- Al6PtRh5 in Cmmm, neutral Rh-site vacancy (site 3 of 3), 36-atom simulation cell: HSE06 average DOS within approximately ±0.4 eV of the Fermi level 0.234 states/eV per atom
- post-perovskite calcium stannate, (110) surface plane, 9.0 Å thick film: HSE06 ionization potential 6.71 eV; vs experiment: CaSnO3 (Pnma): ionisation energy = 8.207 eV (film, 17 nm, in situ UPS)
- Ir2CoAl in P3m1, (11-20) surface, 5.4 Å film: MACE-MPA-0 (machine-learned potential) E_surf 2.19 J m-2
- AlNi4PdP in P4/mmm, Co substituting for Pd, 1 in every 4 substituted: r²SCAN unit-cell edge length a 3.598 Å, c lattice constant 6.330 Å, mean dopant-site bond length (CN = 12) 2.538 Å, relative change in mean atomic volume -1.484 %
- 2H-NbS2 in P63/mmc, C substituting for S, 1 in 16: r²SCAN+rVV10 average DOS within approximately ±0.4 eV of the Fermi level 0.485 states/eV per atom
- InAuZr in P6_3mc, Hf substituting for Zr, 1 in every 12 substituted: PET-OMat-S (machine-learned potential) energy of substitution 0.34 eV
- Zr2Fe3Ni in R-3m, neutral Fe-on-Zr antisite, 24-atom cell, from the pure elements: r²SCAN (remark: not the ground state; doubtful: it includes the strain energy of another functional's geometry) ΔE_f -0.04 eV
- BiY4Te3 in I4/mmm, neutral Y-site vacancy (next to 1 Bi and 5 Te), 40-atom simulation cell: HSE06 average DOS within approximately ±0.4 eV of the Fermi level 0.410 states/eV per atom
- selenium in Pm-3m, (111) surface plane, 12.9 Å thick film: WC electron work function 5.08 eV; vs experiment: Se (phase not stated): work function = 5.9 eV (clean surface in vacuum)
- Si2Se, neutral Si-on-Se antisite in a sheet, 24-atom cell: HSE12s ionization potential 5.53 eV
- In2GaN3 in C2221, C substituting for N (next to 1 Ga and 3 In), 1 in 12: r²SCAN unit-cell edge length a 4.847 Å, unit cell dimension b 14.57 Å, c lattice constant 4.812 Å, mean dopant-site bond length (CN = 4) 2.127 Å, relative change in mean atomic volume 0.784 %
- Hg4CdSSe4 in Imm2, (010) surface plane, 6.5 Å thick film: HSE06 computed minimum direct band gap 1.357 eV
- RhPd in P3m1, (11-20) surface, 8.1 Å film: HSE06 electron work function 4.63 eV
- diyttrium carbide in P-3m1, (11-20) surface plane, 3.5 Å thick film: r²SCAN (remark: doubtful) average DOS within approximately ±0.2 eV of the Fermi level 1.046 states/eV per atom
- chalcopyrite AgInS2 in I-42d: WC formation energy -0.48 eV atom⁻¹
- Pd7CuAs2 in I4/mmm, (100) surface, 7.9 Å film: GGA-PBEsol E_surf 1.34 J m-2
- NiMgSi in Pnma, (010) surface plane, 11.9 Å thick film: HSE06 electron work function 4.52 eV
- V2Se3 in P2_1/m, (010) surface plane, 11.4 Å thick film: GGA-PBEsol computed energy gap 0.00 eV
- CuBaSbSe3 in P2_1/m, (010) surface plane, 8.2 Å thick film: LDA computed minimum direct band gap 1.039 eV
- cesium uranyl chloride in C2/m, neutral Cs-site vacancy, pure-element reservoirs, 36-atom supercell: GGA-PBEsol ΔE_f 5.41 eV
- PdSnSe4 in P2/m, sheet, 2 layers: HSE06+D3(BJ) electron affinity 5.03 eV
- Mg3BN3 in P4/mmm, Sb substituting for Mg (5-fold site), 1 in 24: GGA-PBEsol (remark: doubtful) net spin magnetic moment per cell 0.110 Bohr magnetons, largest atomic spin magnetic moment 0.003 Bohr magnetons
- Cs2SrCdCl6 in Fm-3m, neutral Cl vacancy, 30-atom cell: r²SCAN+D4 net spin magnetic moment per cell 1 Bohr magnetons, largest atomic spin magnetic moment 0.258 Bohr magnetons
- Bi2Fe in I4/mcm, Sn substituting for Bi, 1 in every 16 substituted: rMS-RPBEl average DOS within approximately ±0.4 eV of the Fermi level 0.661 states/eV per atom, spin polarisation of the electronic states near the Fermi level -44.16 %, largest atomic spin magnetic moment 2.643 Bohr magnetons
- MgBeZn2Te4 in Pm: GGA-PBEsol formation energy -0.46 eV atom⁻¹
- ReMn3O6 in P2_1/c: TASK (remark: not the ground state) average DOS within approximately ±0.4 eV of the Fermi level 0.272 states/eV per atom, spin polarisation of the electronic states near the Fermi level 37.39 %
- Al2RuMo5 in P-4m2: HSE06 average DOS within approximately ±0.4 eV of the Fermi level 0.439 states/eV per atom
- Al2FeMn in Cmcm, (110) surface plane, 8.1 Å thick film: HSE06 total magnetic moment per atom 1.52 μB per atom
- Cs2NaTiBr6, (110) film, about 8 Å thick, with Cl for the outermost Br: r²SCAN total magnetic moment per atom 0.10 μB per atom
- Zr2NaAsTe2 in R-3m: MS-B86bl average DOS within approximately ±0.4 eV of the Fermi level 0.298 states/eV per atom
- Al7P4Sb3 in R3, neutral Sb-site vacancy, 42-atom simulation cell: rVV10 net spin magnetic moment per cell 0.999 Bohr magnetons, largest atomic spin magnetic moment 0.066 Bohr magnetons
- ZrNH in F-43m, (110) surface, 8.8 Å film: HISS computed energy gap 2.78 eV